DFT results

MoNbO8Ti2 [No. 12]
functional: r²SCAN+rVV10
density of states N(E) averaged over approximately EF ± 0.4 eV: 0.209 states/eV per atom
spin polarization near the Fermi level: 50.44 %
largest single-site spin moment (m_max): 2.126 μ_B

CdS (cadmium sulphide) [No. 186]
functional: PBEsol
average volume per atom: 24.6 Å³/atom
experiment: CdS (F-43m): volume 24.81 Å³/atom (diffraction)

AlGaP2 [No. 156], -0.8% [0001] uniaxial strain
functional: GFN1-xTB (tight binding)
softest optical mode frequency at q = 0 (negative if unstable): 80.43 cm⁻¹

cubic SrSnO3 [Pm-3m]
functional: PBE+D3(BJ)
remark: doubtful: it includes the strain energy of another functional's geometry
formation energy from the elements: -2.19 eV/atom